HfZrO4 (hafnium zirconium oxide) (I4_1/a, tetragonal), (110) surface plane, 3.6 Å film
functional: MACE-MPA-0 (machine-learned potential)
surface energy: 0.83 J/m2

NaAgF2 (sodium silver fluoride) (Pm, monoclinic), oxygen-for-fluorine substitution (O_F) (site 5 of 6), 8.33% O
functional: HSE06@PBE
theoretical widest gap near the Fermi level: 1.839 eV
theoretical gap between filled and empty levels: 1.839 eV
net spin moment of the cell: 1 μB
largest spin moment on one atom: 0.374 μB

spinel CuRh2S4
functional: LDA
remark: doubtful: it includes the strain energy of another functional's geometry
formation energy: -0.60 eV/atom

Zn4Te3Se (P-43m)
functional: PBEsol
hole mass (harmonic mean over directions): 0.181 m_e
shear modulus (Hill average): 24.63 GPa
Young's modulus (Hill average): 64.01 GPa
elastic constant C11: 74.22 GPa
elastic constant C12: 42.75 GPa
elastic constant C44: 33.25 GPa

L12-ordered Fe3Pt(111) slab, 6.5 Å film
functional: vdW-DF-cx
density of states within about 0.2 eV of the Fermi level: 1.286 states/eV per atom
spin polarisation near the Fermi level: -76.73 %
largest spin moment on one atom: 2.943 μB

GeSnO4(010) slab (Cmmm, orthorhombic), 6.6 Å film
functional: LDA
ionization energy: 8.02 eV

fluorite-type SrCl2 (Fm-3m), (110) surface, 7.3 Å film
functional: PBE
electron affinity: 1.07 eV

MgSnO2 (magnesium tin oxide) (Pm, monoclinic), neutral vacancy on the magnesium sublattice (V_Mg) (site 1 of 3), 24-atom cell
functional: r²SCAN+D3(BJ)
mean outward shift of the defect site's first shell of neighbours: 0.328 Å
largest shift of a host atom: 1.062 Å

CrSiTe3, sheet
functional: r2SCAN
largest spin moment on one atom: 3.329 μB

InAl4Sb5 (indium aluminum antimonide) (Imm2, orthorhombic), (100) surface plane, 8.9 Å film
functional: HSE06
theoretical smallest direct gap: 1.414 eV

GaAl3P3As (R3m)
functional: LDA
formation energy: -0.51 eV/atom

rutile-type SiO2(110) slab, 11.8 Å film
functional: HSE06@PBE
theoretical smallest direct gap: 6.019 eV
expt.: bulk SiO2 (P42/mnm): optical gap 8.75 eV (single crystal, 290 K, optical absorption threshold)

PtPdSi2 (Pmc21)
functional: PBE
formation energy: -0.60 eV/atom

Cd2SSe (Pmn21)
functional: rVV10
remark: doubtful: it includes the strain energy of another functional's geometry
formation energy: -0.64 eV/atom

ZrTi3Si8 (zirconium titanium silicide) (Cm, monoclinic), hafnium-for-titanium substitution (Hf_Ti) (site 2 of 2), 1 in 6
functional: PBE
density of states within about 0.4 eV of the Fermi level: 0.278 states/eV per atom

wurtzite GaSb (P63mc), (10-10) surface, 7.5 Å film
functional: r2SCAN
surface energy: 0.47 J/m2

CuPt-ordered InAlP2 (R3m), (11-20) surface, 4.0 Å film
functional: HSE06
ionization energy: 6.21 eV

InN (indium nitride), (11-20) surface plane, 3.6 Å film
functional: PET-OMAD-S+D3(BJ) (machine-learned potential)
surface energy: 1.55 J/m2

Ni2Cu3 (R-3m), (10-11) surface, 8.7 Å film
functional: PBE
mean distance to the nearest neighbour: 2.461 Å
distance between the film's outermost nuclei: 7.851 Å
shortest distance between two atoms: 2.390 Å

Mg2InAl3O8 (magnesium indium aluminum oxide) (Cm, monoclinic), neutral vacancy on the oxygen sublattice (V_O) (site 6 of 8), 56-atom cell
functional: PBE
mean outward shift of the defect site's first shell of neighbours: 0.040 Å
largest shift of a host atom: 0.678 Å

InGaSe2 (indium gallium selenide) (P-6m2, hexagonal), lead-for-gallium substitution (Pb_Ga), 1 in 8
functional: vdW-DF2
remark: doubtful: the moment doesn't fit the electron count, so bands are partly filled on this k-mesh
net spin moment of the cell: 0.629 μB
largest spin moment on one atom: 0.116 μB

Li2TaSbO6 (R3, rhombohedral), molybdenum-for-tantalum substitution (Mo_Ta), 1 in 4
functional: r2SCAN
lattice constant a: 5.121 Å
lattice constant c: 13.67 Å
mean distance from the doped site to its 6 nearest neighbours: 1.969 Å
change in volume per atom: -0.344 %

intermetallic RbAu (Pm-3m, cubic)
functional: vdW-DF-C09
formation energy: -0.18 eV/atom

B2 RuAl(110) slab (Pm-3m, cubic), 10.6 Å film
functional: PBE
mean distance to the nearest neighbour: 2.588 Å
distance between the film's outermost nuclei: 8.456 Å
shortest distance between two atoms: 2.582 Å